Crystal, Space group, Case, Theory, Remark, Result, measured
Cs2NaVI6, No. 164, +3% shear strain between [1-100] and [0001], DFT (r2SCAN), -, largest local magnetic moment (spin contribution) 2.048 μB; strain-induced change in total energy 0.125 meV per atom; shear stress τ 0.037 GPa, -
Ti8CoPd3, No. 123, +3% biaxial strain in the (110) plane, DFT (PBEsol), doubtful, largest local magnetic moment (spin contribution) 0.586 μB, -
Y3CoGaS7, No. 173, spins alternating (0001) planes, DFT (r2SCAN), -, largest local magnetic moment (spin contribution) 1.882 μB; ΔE vs. the FM-initialized calculation 87.38 meV per Co atom, -
Ba2WCuO6, No. 139, -, hybrid DFT (HSE06), -, largest local magnetic moment (spin contribution) 0.773 μB, -
VOF2 (vanadium oxydifluoride), No. 44, spins up-up-down-down, DFT-LDA, -, largest local magnetic moment (spin contribution) 0.996 μB; E − E(FM start) -0.509 meV per V atom, -
BaCrS2, No. 129, spins up-down-up-down, DFT (r2SCAN), -, largest local magnetic moment (spin contribution) 3.221 μB; ΔE relative to the FM-initialised state 25.93 meV per Cr atom, -
BaCaMnO4, No. 107, +0.5% uniaxial strain along [001], r2SCANh, -, largest local magnetic moment (spin contribution) 2.644 μB, -
NaGdO2, No. 166, -, PBEsol+SOC, -, largest local magnetic moment (spin contribution) 6.729 μB; highest atom-resolved orbital moment mL in absolute value 0.019 μB, -
O'3-NaNiO2, C2/m, -, DFT (r2SCAN), -, largest local magnetic moment (spin contribution) 0.848 μB, "ordered moment 1 μB (monoclinic Jahn-Teller distorted layered structure, powder, for Ni, neutron diffraction)"
TiVPtS6, No. 8, on the lattice of TiVPtSe6, vdW-DF-cx, -, largest local magnetic moment (spin contribution) 1.113 μB, -
LiRuO3, No. 14, -, DFT (r2SCAN), doubtful, largest local magnetic moment (spin contribution) 0.605 μB, -
HgMnSeTe, No. 115, -, hybrid DFT (HSE06), not the ground state, largest local magnetic moment (spin contribution) 4.518 μB, -
LiNi2IO6, No. 146, -, DFT (r2SCAN), -, largest local magnetic moment (spin contribution) 1.634 μB, -
Ti3Fe3CN5, No. 156, -, HSE12s, -, largest local magnetic moment (spin contribution) 4.068 μB, -
CsErO2, R-3m, -, r2SCAN+SOC, -, largest local magnetic moment (spin contribution) 2.853 μB; highest atom-resolved orbital moment mL in absolute value 0.945 μB, -
Zn2CrS4, Ama2, -, hybrid DFT (HSE06), -, largest local magnetic moment (spin contribution) 2.555 μB, -
UPtGa5, No. 123, -, hybrid DFT (HSE06), doubtful, largest local magnetic moment (spin contribution) 1.974 μB, "ordered moment 0.24 μB (for U, neutron diffraction)"
Ti4CrN4, No. 87, -, DFT (r2SCAN), doubtful: two programs disagree under PBEsol, largest local magnetic moment (spin contribution) 2.025 μB, -
GdSH, P4/nmm, -, r2SCAN+SOC, -, largest local magnetic moment (spin contribution) 6.739 μB; highest atom-resolved orbital moment mL in absolute value 0.005 μB, -
trirutile WV2O6, -, -0.75% uniaxial strain along [100], hybrid DFT (HSE06), -, largest local magnetic moment (spin contribution) 1.626 μB, "unstrained WV2O6 (P42/mnm): ordered moment 0.9 μB (for V, neutron powder diffraction)"
NaMnHf2F11, C2/m, -, PBE+U, -, largest local magnetic moment (spin contribution) 4.690 μB, -
BaYb2NiO5, No. 71, +0.75% uniaxial strain along [001], DFT (r2SCAN), 4f moments left out, largest local magnetic moment (spin contribution) 1.641 μB; strain-induced change in total energy 0.415 meV per atom; uniaxial tensile stress (negative in compression) 1.500 GPa, -
KVWO6, No. 46, -, PBE+U, -, largest local magnetic moment (spin contribution) 0.000 μB, -
BiCrCl6, No. 5, -, rVV10, -, largest local magnetic moment (spin contribution) 2.737 μB, -
C10H2CuF12O4, No. 2, at 3 GPa, DD-r2SCANH, -, largest local magnetic moment (spin contribution) 0.800 μB, -
Ba4TiRuO8, Cmmm, -1% uniaxial strain along [010], v2-sregTM, -, largest local magnetic moment (spin contribution) 1.342 μB, -
Mn2MoS2Se4, No. 156, -, HSEsol, -, largest local magnetic moment (spin contribution) 3.741 μB, -
Ti4S5Se2Te, No. 156, on the lattice of Mo4S5Se2Te, HSE06+D3(BJ), -, largest local magnetic moment (spin contribution) 0.541 μB, -
Ho2CN2O2, No. 164, -, rVV10+U+SOC, -, largest local magnetic moment (spin contribution) 3.838 μB; highest atom-resolved orbital moment mL in absolute value 2.134 μB, -
NiGaF6, No. 148, spins alternating (10-11) planes, hybrid DFT (HSE06), -, largest local magnetic moment (spin contribution) 0.894 μB, -
Y2MnS4, No. 36, spins ferromagnetic, hybrid DFT (HSE06), -, largest local magnetic moment (spin contribution) 4.465 μB, -
CaCoF5, No. 12, -, AK13, -, largest local magnetic moment (spin contribution) 3.194 μB, -